First-principles data

| crystal | space group | system | functional | calculated band gap [eV] | observed |
|---|---|---|---|---|---|
| HfCl4 | P2/c | +1.5% biaxial strain in the (001) plane, other dimensions held | PBE0@PBE | 6.27 | - |
| zirconium platinum sulfide (ZrPtS4) | P2/m | - | GW (G₀W₀@PBE) | 1.25 | - |
| LaLuO3 | P3m1 | - | B3LYP | 6.14 | LaLuO3 (Pnma): optical gap 5.6 eV (at an unstated temperature, on a single crystal) |
| IrIn6Si2O8 | Fm-3m | - | DFT-PBE | 0.00 | - |